DFT results

Q: What does Stillinger-Weber (force field) give for sphalerite-type cadmium telluride?
A: The atomic volume is 34 Å3/atom.
Measurements on CdTe (F-43m) find a volume of 34.01 Å³/atom (diffraction).

Q: What does MACE-MPA-0 (machine-learned potential) give for MgCdO2 [R3m] (at 8 GPa)?
A: The atomic volume is 13 Å3/atom.

Task: estimate the r2SCAN result for ScHfMo$_4$ [F$\bar{4}$3m].
Answer: atomic volume 18 Å3/atom

Task: estimate the r2SCAN+rVV10 result for SrMgO$_2$ [P3$_1$21].
Answer: atomic volume 15 Å3/atom

Q: What does HSE06 give for Ag$_2$Al$_2$SSe$_3$ [C2]?
A: The atomic volume is 24 Å3/atom.

Q: What does MS2 give for AuSiAs [R3m]?
A: The atomic volume is 22 Å3/atom.

Task: estimate the r2SCAN result for SrNbNO$_2$ [I4cm].
Answer: atomic volume 13 Å3/atom

Q: What does PET-OMAD-S (machine-learned potential) give for BeGePAs [I212121]?
A: The atomic volume is 18 Å3/atom.

Q: What does rVV10 give for Cd$_4$Br$_3$Cl$_5$ [Pm]?
A: The atomic volume is 27 Å3/atom.

Q: What does vdW-DF3-opt1 give for ZrMoS4 [Cm]?
A: The atomic volume is 19 Å3/atom.

Q: What does PBEsol give for magnesium aluminum oxide spinel [Fd$\bar{3}$m] (+1.6% [110] uniaxial strain)?
A: The atomic volume is 10 Å3/atom.
Experiment gives unstrained MgAl2O4 (Fd-3m) a volume of 9.42 Å³/atom (diffraction).

Task: estimate the LDA result for MgScNO [P4/mmm].
Answer: atomic volume 10 Å3/atom